First-principles data

Sn2GeSTe2 (P3m1) by PET-MAD-S 1.6 (machine-learned potential) → formation energy -0.22 eV per atom
ordered GaP<sub>0.25</sub>As<sub>0.75</sub> (P3m1), at the lattice parameters of In<sub>4</sub>PAs<sub>3</sub> by PBE → mean distance to the nearest neighbour 2.632 Å, mean distance from the Ga site to its 4 nearest neighbours 2.656 Å
FePt<sub>3</sub>Ni<sub>2</sub> (Pmmm), +1.5% isotropic strain within the (001) plane by PBE → longest distance from Ni to its first shell of neighbours 2.758 Å, strain normal to the (001) plane -1.067 %
MnZn<sub>2</sub>SiO<sub>5</sub> (P4/nmm) by PBE+U → lattice constant a 6.614 Å, lattice constant c 4.680 Å
TlInClBr (P4mm), uniaxial [001] strain of +1% by PBE → computed band gap 1.79 eV
4H-Ge (P6<sub>3</sub>/mmc), -3% isotropic strain within the (10-10) plane by GFN1-xTB (tight binding) → volume 23.6 Å³ per atom; vs expt.: unstrained Ge (Fd-3m): volume = 22.63 Å³/atom (diffraction)
CdCr<sub>2</sub>S<sub>4</sub> thiospinel, ferromagnetic by PBE → formation energy -0.73 eV per atom
thortveitite (Sc2Si2O7) (C2/m), +2% biaxial strain in the (001) plane by PBEsol → computed band gap 4.10 eV
K<sub>2</sub>HF (P4/mmm), +3% isotropic strain within the (110) plane by r²SCAN (remark: without LO-TO splitting) → highest zone-center phonon 658 cm⁻¹
ordered Ba<sub>0.5</sub>Sr<sub>0.5</sub>ZrO<sub>3</sub> (Fm-3m) by PBE0@PBE → computed smallest direct gap 5.855 eV
La<sub>2</sub>Si<sub>2</sub>O<sub>7</sub> (P2<sub>1</sub>/m), +1.5% isotropic strain within the (001) plane by HSE06 → computed smallest direct gap 6.652 eV
Zr2WTiSe8, sheet by rSCAN → work function 5.26 eV
magnesite (MgCO3) (R-3c), +3% biaxial strain in the (0001) plane by HSE06@PBE → computed smallest direct gap 7.585 eV
HfMo<sub>2</sub>N<sub>3</sub> (P-6m2), -1.2% isotropic strain within the (0001) plane by r²SCAN → density of states within about 0.4 eV of the Fermi level 0.382 states/eV per atom, energy relative to the unstrained cell 5.745 meV/atom, mean in-plane stress, positive in tension -7.100 GPa
ZrPtS<sub>2</sub>Se<sub>2</sub> (P2/m) by rev-vdW-DF2 (remark: doubtful: it includes the strain energy of another functional's geometry) → formation energy -0.90 eV per atom
ScAu2 (I4/mmm) by LDA → volume 17.1 Å³ per atom